First-principles data

At the HSE06 level, orthorhombic BeSiN2 (Pna21) shows a calculated bandgap of 6.51 eV.

At the r2SCAN+SOC level, Y3Sc2SiTe5 (C2/m) (remark: doubtful: it includes the strain energy of another functional's geometry) shows a formation energy of -1.45 eV per atom.

According to PET-OMat-S (machine-learned potential), rhombohedral Ta3FeCo7Sn (R3m) has a Debye temperature from elastic wave velocities of 365.1 K.

At the HSE06 level, tetragonal Hf4C3N (P4/mmm) shows a near-Fermi-level density of states (DOS, window half-width ≈ 0.2 eV) of 0.138 states/eV per atom.

At the LDA level, orthorhombic BaHOBr (Pnma) (remark: doubtful: it includes the strain energy of another functional's geometry) shows a formation energy of -2.30 eV per atom.

According to HSEsol, a neutral Se interstitial in Pb3SnSSe3 (Amm2) (32-atom cell) (remark: doubtful: the cells may differ in a second way, such as a distortion that only some of them made, so their differences needn't come from the stated change) has a calculated largest gap near EF of 0.237 eV and a calculated E_LUMO − E_HOMO of 0.237 eV.

At the HSEsol level, Fe3Ni2Cu (C2) shows a net spin moment of 1.82 Bohr magnetons per atom.

At the r2SCAN0 level, Ca substituting for Sc in 2H-ScCuO2 (P63/mmc) (sublattice concentration 1/8) shows a calculated E_LUMO − E_HOMO of 0.000 eV, a net spin magnetic moment per cell of 1 μ_B and a largest atomic spin magnetic moment of 0.219 μ_B.

At the r2SCAN+D3(BJ)-ATM level, a neutral N vacancy defect (site 6 of 6) in trigonal Sc2GaAl3N6 (P3m1) (supercell of 48 atoms) shows a calculated largest gap near EF of 0.890 eV and a calculated E_LUMO − E_HOMO of 0.000 eV.

At the PBEsol level, rhombohedral strontium uranate (remark: doubtful) shows a hole eff. mass (directional harmonic avg.) of 1.370 m₀.

At the HSE06 level, orthorhombic HfZr2Rh2NiAl3 (Amm2) shows a calculated bandgap of 0.00 eV.

At the PBEsol level, monoclinic Sc8P2As2BiSb3 (C2/m) shows a formation energy of -1.15 eV per atom.

According to PBEsol, Pb2VO4 (I4/mmm) has a near-Fermi-level density of states (DOS, window half-width ≈ 0.4 eV) of 0.283 states/eV per atom, a spin polarization near the Fermi level of 77.67 % and a largest atomic spin magnetic moment of 0.720 μ_B.

At the r2SCAN level, a neutral Cu vacancy in Cu2MoTe4 (I-4) (35-atom cell) shows a calculated largest gap near EF of 0.442 eV and a calculated E_LUMO − E_HOMO of 0.000 eV.

According to LDA, a sheet of hexagonal YFBr2 (P63/mmc) (layer count 3) has a cleavage energy Ecl of 0.19 J/m2.

At the r2SCAN level, a neutral Sc vacancy defect (site 2 of 2) in orthorhombic Sc3TiN4 (Cmmm) (supercell of 32 atoms) shows a near-Fermi-level density of states (DOS, window half-width ≈ 0.4 eV) of 0.095 states/eV per atom.

At the HSE06 level, neutral antisite P on the Ga sublattice (next to 1 N) in rhombohedral Ga2Al2N3P (R3m) (supercell of 32 atoms) shows a near-Fermi-level density of states (DOS, window half-width ≈ 0.4 eV) of 0.009 states/eV per atom.

At the GW (G0W0 from r2SCAN) level, a neutral S self-interstitial in monoclinic ordered Mg0.4Cd0.6S0.2Se0.8 (Cm) (supercell of 30 atoms) shows a calculated largest gap near EF of 2.317 eV and a calculated E_LUMO − E_HOMO of 2.317 eV.

At the r2SCAN level, Cd substituting for Ag in tetragonal AgGa2Se4 (P-42m) (sublattice concentration 1/4) shows an energy of substitution of -1.42 eV.

According to r2SCAN, the (010) surface of YMoN3 (P21/m) (5.4 Å film) has an ionization energy of 4.23 eV.

According to r2SCAN+rVV10, monoclinic LiCrGe2O6 (C2/c) has a largest atomic spin magnetic moment of 2.509 μ_B. Experimentally, LiCrGe2O6 (monoclinic pyroxene, low-temperature, P21/c) has an ordered moment of 2.33 μB (powder, for Cr, neutron diffraction).

According to PBEsol, the (110) surface of ZnAl3 (P4/mmm) (8.0 Å film) has a work function φ of 4.47 eV.

According to RS-DDH, F substituting for O (site 3 of 4) in rhombohedral lithium chromate (R-3) (sublattice concentration 1/24) has a calculated largest gap near EF of 4.611 eV, a calculated E_LUMO − E_HOMO of 4.611 eV, a net spin magnetic moment per cell of 1 μ_B and a largest atomic spin magnetic moment of 0.821 μ_B.

According to HISS+SOC, the (10-10) surface plane of trigonal strontium phosphide (P-3m1) (slab thickness = 13.2 Å) has a CBM depth below vacuum of 3.25 eV.